First-principles data

Crystal & Symmetry & Functional & Remark & Volume [Å³/atom] & experimental value \\
\hline
Fe$_{3}$NiB$_{4}$ & #44 & DFT-PBEsol & - & 8 & - \\
ScInGe$_{2}$O$_{7}$ & #5 & DFT (LDA) & - & 12 & - \\
chalcopyrite ZnSnAs2 & I-42d & DFT (r2SCAN) & - & 25 & volume 25.04 Å³/atom (diffraction) \\
cubic Mg$_{2}$Si & - & PET-OMat-S (machine-learned potential) & - & 22 & volume 21.34 Å³/atom (diffraction) \\
covellite CuS & P63/mmc & DFT-PBE & - & 17 & volume 16.97 Å³/atom (diffraction) \\
SnSi$_{5}$Ge$_{3}$C$_{3}$ & #8 & PET-OMat-S (machine-learned potential) & - & 16 & - \\
stishovite (SiO$_{2}$) & - & BKS (force field) & - & 8 & volume 7.76 Å³/atom (diffraction) \\
Mg$_{2}$SnO$_{4}$ & #55 & rigid-ion Morse (force field) & - & 11 & - \\
Cs$_{2}$RbGa$_{9}$ & #119 & DFT-PBE & - & 27 & - \\
Mg$_{2}$Bi & #38 & DFT-PBEsol & - & 25 & - \\
Pb$_{2}$NiWO$_{6}$ & #225 & SCAN & - & 12 & - \\
ordered Cd$_{0.5}$Zn$_{0.5}$O & #123 & PBE+D3 & - & 12 & - \\
PtGa$_{4}$ & #68 & DFT (r2SCAN) & doubtful & 18 & - \\
Sc$_{4}$In$_{2}$AlGaN$_{8}$ & #42 & MACE-MPA-0 (machine-learned potential) & - & 11 & - \\
SbSeI & #62 & DFT-PBEsol & - & 33 & volume 31.15 Å³/atom (diffraction) \\
MnNiAl$_{2}$ & #123 & DFT-PBE & - & 13 & - \\